Calculated properties

DFT (LDA) run on ordered Sn0.6Ge0.4 [Imma, orthorhombic] finished: volume per atom = 28.4 Å^3/atom
hybrid DFT (HSE06) run on In2PdY6 [P-62m, hexagonal], neutral In self-interstitial, 27-atom cell, chemical potentials of the pure elements (remark: doubtful: it includes the strain energy of another functional's geometry) finished: formation energy E_f = -0.06 eV
HSEsol+SOC run on AlTl2NaF6 [Fm-3m, cubic], (110) surface, 11.7 Å thick film finished: theoretical lowest direct bandgap = 4.984 eV
vdW-DF-C09 run on Co5MoTi6 [Cmmm, orthorhombic], (010) surface, 12.5 Å thick film finished: work function φ = 3.85 eV
AM05 run on LaFeSi2 [R-3m] finished: density of electronic states g(E) within roughly 0.2 eV on either side of the Fermi level = 0.780 states/eV per atom, average Fermi velocity = 3.358 10⁵ m/s
SOGGA run on Al2GeSe [I-42d, tetragonal], (110) surface, 6.1 Å thick film (remark: doubtful) finished: work function φ = 4.88 eV
PET-OMAD-S (machine-learned potential) run on zirconium(IV) sulfide [Fd-3m, cubic] finished: K_0 = 43 GPa; vs expt.: ZrS2 (P-3m1): bulk modulus = 32.7 GPa (powder, synchrotron XRD without pressure medium)
optPBE-vdW run on Zn2CaSb2 [Amm2, orthorhombic] finished: density of electronic states g(E) within roughly 0.2 eV on either side of the Fermi level = 0.109 states/eV per atom
hybrid DFT (HSE06) run on pentaniobium trisilicide [P63/mcm, hexagonal], Sb on the Nb site (8-fold site), 1 out of 20 finished: density of electronic states g(E) within roughly 0.4 eV on either side of the Fermi level = 0.515 states/eV per atom
GAM run on PtNi3Ge2 [P4mm], Ga substituting for Ge (next to 5 Ni and 4 Pt), 1 in 8 (remark: doubtful: it includes the strain energy of another functional's geometry) finished: substitution energy = -0.42 eV
DFT (r2SCAN) run on Y3RhPd2In2Sn [Cm], neutral Y-on-In antisite, 27-atom cell finished: density of electronic states g(E) within roughly 0.4 eV on either side of the Fermi level = 0.560 states/eV per atom
PET-OMAD-S (machine-learned potential) run on SnTaTi2 [P42/mmc, tetragonal], neutral vacancy on the Sn sublattice, 32-atom cell, chemical potentials of the pure elements finished: formation energy E_f = 4.09 eV
DFT (LDA) run on TiZr3Se2Te6 [P2/m, monoclinic], 2D sheet, 1 ML finished: density of electronic states g(E) within roughly 0.2 eV on either side of the Fermi level = 0.328 states/eV per atom
hybrid DFT (HSE06) run on InGeO3 [P-31m, trigonal], As on the Ge site, 1 out of 6 (remark: doubtful: it includes the strain energy of another functional's geometry) finished: substitution energy = 2.50 eV
r2SCAN+D3(BJ)-ATM run on Zn4Cu5Ag [P4/mmm, tetragonal], Mg on the Ag site, 1 out of 4 finished: density of electronic states g(E) within roughly 0.4 eV on either side of the Fermi level = 0.237 states/eV per atom
DFT (r2SCAN) run on Al2GaPt4Y [R-3m, rhombohedral], neutral Al antisite on the Ga site, 32 atoms/cell finished: density of electronic states g(E) within roughly 0.4 eV on either side of the Fermi level = 0.235 states/eV per atom